{"compound": "Mg4Cu2In", "space_group": "R-3m, no. 166", "method": "BEEF-vdW", "mean atomic volume [Å³/atom]": 20}
{"compound": "Sb4AlN5", "space_group": "I-4m2, no. 119", "method": "HSE", "mean atomic volume [Å³/atom]": 17}
{"compound": "PtNi7", "space_group": "Fm-3m, no. 225", "method": "r²SCAN", "mean atomic volume [Å³/atom]": 11}
{"compound": "quaternary Heusler CrFeCoGe", "method": "DFT-LDA", "mean atomic volume [Å³/atom]": 11}
{"compound": "Cu2ZnSnS4", "space_group": "I-42m, no. 121", "system": "+2.25% uniaxial strain along [100]", "lab value": "unstrained Cu2ZnSnS4 (I-4): volume = 20.02 Å³/atom (293 K, diffraction)", "method": "PET-OMat-S (machine-learned potential)", "mean atomic volume [Å³/atom]": 20}
{"compound": "InAlSb2", "space_group": "P-4m2, no. 115", "method": "mBEEF", "mean atomic volume [Å³/atom]": 32}
{"compound": "IrPd2Al4", "space_group": "Cmmm, no. 65", "method": "PET-OMat-S (machine-learned potential)", "mean atomic volume [Å³/atom]": 16}
{"compound": "Ag2SiS3", "space_group": "Cc, no. 9", "system": "-1% uniaxial strain along [010]", "method": "HSE", "mean atomic volume [Å³/atom]": 21}
{"compound": "L12 TiIr3", "system": "at 2 GPa", "lab value": "TiIr3 (Pm-3m) at ambient pressure: volume = 14.36 Å³/atom (diffraction)", "method": "PET-OMAD-S (machine-learned potential)", "mean atomic volume [Å³/atom]": 14}
{"compound": "In5As4Sb", "space_group": "R3m, no. 160", "system": "at 0.5 GPa", "method": "vdW-DF-C09", "mean atomic volume [Å³/atom]": 30}
{"compound": "AgMnCdAlO4", "space_group": "I-4, no. 82", "method": "PET-OMat-S (machine-learned potential)", "mean atomic volume [Å³/atom]": 14}
{"compound": "KAuI2", "space_group": "P63/mmc", "method": "MS0", "mean atomic volume [Å³/atom]": 56}
{"compound": "fcc Al", "system": "-1.2% uniaxial strain along [111]", "lab value": "unstrained Al (Fm-3m): volume = 16.41 Å³/atom (diffraction)", "method": "r²SCAN", "mean atomic volume [Å³/atom]": 16}
{"compound": "Pd4Zn2CdSn", "space_group": "P4/mmm, no. 123", "method": "r²SCAN+SOC", "mean atomic volume [Å³/atom]": 16}
{"compound": "Ga2TiO5", "space_group": "Cmcm", "method": "PET-OMat-S (machine-learned potential)", "mean atomic volume [Å³/atom]": 12}
{"compound": "NiAl", "space_group": "P213", "lab value": "NiAl (Pm-3m): volume = 11.96 Å³/atom (diffraction)", "method": "PET-OMAD-S (machine-learned potential)", "mean atomic volume [Å³/atom]": 12}